## SrIn5 (P6/mmm, #191)
GGA-PBEsol results
volume: 26.7 Å³ per atom

## w-BN, +1.2% axial strain in the [11-20] direction
r²SCAN results
volume: 6.0 Å³ per atom
lab value: unstrained BN (F-43m): volume 5.91 Å³/atom (diffraction)